Benchmark for CuInMo2O8 (C2/c)

Volume. Calculations give 11.41 Å³/atom with r2SCAN. Experiment gives 11.46 Å³/atom (diffraction).